First-principles data

When CuGaS0.5Se1.5 (alloy, I-42d) is measured, the band gap is 1.87 eV (experimental value quoted from Samanta). According to HSE06, Cu2Ga2Se3S (space group C2) has a theoretical minimum direct band gap of 1.551 eV. At the PBEsol level, AlIn3N4 (space group P-43m, No. 215) (using the ScIn3N4 cell parameters) shows a theoretical minimum direct band gap of 0.232 eV. As measured, AgAlSe2 (I-42d) has a band gap of 2.55 eV (chalcopyrite). According to B3PW91, chalcopyrite AgAlSe2 has a theoretical minimum direct band gap of 2.464 eV. According to HSE06, BeHg2ZnTe4 (space group Pmm2, No. 25) has a theoretical minimum direct band gap of 1.215 eV and a hole conductivity effective mass (directional harmonic mean) of 0.180 m_0.